DFT results

Rb2SiH5F (space group I4mm) by PET-MAD-S 1.6 (machine-learned potential) => frequency of the lowest Γ-point optical mode (negative values denote imaginary frequencies) 80.14 cm⁻¹
Co3RhNi2 (space group P3m1) by MACE-MPA-0 (machine-learned potential) (remark: without LO-TO splitting) => highest phonon wavenumber at q = 0 (without LO–TO splitting) 253 cm⁻¹
tetragonal CrMoS4Cl (space group #129) by PBEsol+DMFT => largest long-lived d-shell local moment in the paramagnetic state 3.300 μB, maximum equal-time d-shell moment 3.513 μB
cubic VFeCoGa (space group #216), [001] axis strained uniaxially by -0.8% by SevenNet-l3i5 (machine-learned potential) => strain energy per atom 0.106 meV/atom, uniaxial stress σ (positive in tension) -0.370 GPa
tetragonal ScAgCu2F8 (space group #82), biaxially strained by +2.4% in the (001) plane by r2SCAN+D3(BJ)-ATM => V/N 12.2 A^3/atom
trigonal SrCu2GeSb2 (space group #164) by PBEsol (remark: without LO-TO splitting) => highest phonon wavenumber at q = 0 (without LO–TO splitting) 152 cm⁻¹
zinc-blende GaSb (space group F-43m) by PET-OMAD-S (machine-learned potential) (remark: without LO-TO splitting) => highest phonon wavenumber at q = 0 (without LO–TO splitting) 214 cm⁻¹; vs expt.: highest zone-centre phonon = 225.6 cm⁻¹ (zinc blende, Raman scattering)
SnPtS4 (space group Pma2) by HSE06 => V/N 21.9 A^3/atom
tetragonal barium lithium orthosilicate (space group #121) by rigid-ion Morse (force field) => V/N 12.4 A^3/atom; vs expt.: Li2BaSiO4 (P63cm): volume = 12.55 Å³/atom (298 K, diffraction)
Cu8Al3 (space group C2/m) by r2SCAN => DOS near E_F (about ±0.4 eV) 0.262 states/eV per atom
hexagonal RhRu6Pt (space group #187), lattice parameters set to RhCo6Pt values by PBEsol+SOC => DOS near E_F (about ±0.2 eV) 0.787 states/eV per atom
rhombohedral ZnAl4As4Se (space group #160) by SG4 => average electron effective mass 0.33 mₑ
Y4AgAuZn2 (space group Pmm2) by r2SCAN => formation energy -0.54 eV per atom
monoclinic In5Ga3P4As4 (space group #8), biaxially strained by +1% in the (010) plane by HSE06 => largest Ga–ligand distance in the first coordination shell 2.518 Å, strain along the (010) plane normal -0.701 %
orthorhombic C5H6IN3O2 (space group #19) by rVV10 => V/N 12.0 A^3/atom; vs expt.: volume = 12.28 Å³/atom (173 K, diffraction)
tetragonal BaMgIn3 (space group #119), [100] axis strained uniaxially by +0.75% by BEEF-vdW => V/N 31.1 A^3/atom
triclinic Ga3Al5N8 (space group #1), P1 atomic arrangement with 50% mixed pairs by SevenNet-0+D3(BJ) (machine-learned potential) => V/N 10.8 A^3/atom
A15 V3Ge (space group #223) by r2SCAN => a 4.736 Å, density ρ 7.048 g/cm^3, nearest-neighbor distance averaged over all atoms 2.438 Å, smallest first-neighbour distance of germanium 2.648 Å, largest Ge–ligand distance in the first coordination shell 2.648 Å; vs expt.: a = 4.769 Å (beta-W type (A15), X-ray diffraction)
monoclinic C2H9N11O8 (space group #15), pressure: 1 GPa by DD-r2SCANH => theoretical direct gap E_g,dir 6.342 eV
Mo3Pt2Cu3 (space group R32) by PBEsol => C33 370.8 GPa, C44 57.75 GPa, VRH Poisson's ratio 0.329, aggregate compressional wave velocity V_P 4.952 km/s, transverse wave speed c_T in a polycrystalline solid 2.500 km/s, θ_D from elastic constants 344.3 K
trigonal CsCdCoH6 (space group #149), pressure: 12 GPa by rSCAN (remark: doubtful) => orientationally averaged effective hole mass (harmonic average) 1.986 mₑ
tetragonal LiScPdGe (space group #129) by RPA@r2SCAN => configurational energy (F-43m ordering taken as zero) 269.5 meV/atom
orthorhombic Ta3NbN4 (space group #44), +1% biaxial strain parallel to (010), zero out-of-plane strain by PBEsol => DOS near E_F (about ±0.2 eV) 0.051 states/eV per atom, strain energy per atom 5.485 meV/atom, average in-plane stress (tensile positive) 8.327 GPa
cubic LiMgPtBi (space group #216) by BLYP => DOS near E_F (about ±0.2 eV) 0.265 states/eV per atom, average band velocity magnitude at E_F 6.290 10⁵ m/s
tetragonal Ti3Mo4 (space group #139) by HSE06 => V/N 15.9 A^3/atom
rhombohedral SrMg2As2O8 (space group #148) by SevenNet-0 (machine-learned potential) => C44 30.57 GPa, VRH Poisson's ratio 0.232, aggregate compressional wave velocity V_P 4.901 km/s, transverse wave speed c_T in a polycrystalline solid 2.895 km/s, θ_D from elastic constants 407.5 K
rhombohedral TiSHI (space group #160) by HSE06+BSE => lowest direct exciton binding energy 0.191 eV, energy of the first bright exciton 1.872 eV, strong optical absorption onset E_onset at 10 μm⁻¹ 1.765 eV
tetragonal Mg2SeS (space group #115) by PBEsol+D3(BJ) (remark: doubtful) => orientationally averaged effective hole mass (harmonic average) 0.601 mₑ
K2LiCrH6 (space group P-3m1) by WC => frequency of the lowest Γ-point optical mode (negative values denote imaginary frequencies) 73.18 cm⁻¹
hexagonal lead monotelluride (space group #194) by PBEsol0 => theoretical direct gap E_g,dir 1.017 eV, median optical transition energy 3.252 eV; vs expt.: PbTe (rocksalt, Fm-3m): smallest direct gap = 0.32 eV (300 K, direct)
cubic ScSn2TaO6 (space group #225) by vdW-DF-C09 => orientationally averaged effective hole mass (harmonic average) 0.385 mₑ
monoclinic Cu2SiTe3 (space group #9) by PET-OMat-S+D3(BJ) (machine-learned potential) => V/N 25.3 A^3/atom